Computed values

- SrCa$_3$S$_4$ (P4/mmm), +1.5% axial strain in the [110] direction: r2SCAN energy difference ΔE with respect to the unstrained lattice 1.997 meV atom⁻¹, uniaxial stress (tension positive) 1.698 GPa
- hexagonal CdSe: PBEsol volume 28.0 Å³/atom [experiment: volume = 28.05 Å³/atom (diffraction)]
- Cs$_2$AcLaSe$_4$ (P2/m): PBEsol lowest q = 0 optical phonon frequency ν$_{opt}$ (minus sign if imaginary) 42.13 cm^-1, mean electronic dielectric constant ε$_∞$ 5.272, directionally averaged long-wavelength refractive index 2.296
- Ge$_3$Pb$_3$C$_2$ (Cm): BLYP (remark: doubtful: it relaxed to a cell whose proportions differ from the given one's by over 8%) formation energy 0.69 eV/atom
- TiWSi2O8 (Imm2): SOGGA (remark: doubtful) formation energy -2.52 eV/atom
- In3AlAs3P (R3m): PET-MAD-S 1.6 (machine-learned potential) directionally averaged lattice thermal conductivity κ$_L$ at room temperature 17.31 W/m·K, basal-plane (⊥ c) lattice thermal conductivity at room temperature 20.06 W/m·K, κ$_{ph}$ ∥ c at room temperature 11.81 W/m·K, direction-averaged lattice contribution to the thermal conductivity at room temperature with every element isotopically pure 17.33 W/m·K
- Mo$_5$Sn (Cmmm), keeping the Ta$_5$Sn lattice: HSE06 D(E) averaged from about 0.2 eV below to about 0.2 eV above E$_F$ 0.808 states/eV per atom
- SrPd$_2$SnP (I4mm): HSE06 compression modulus 88 GPa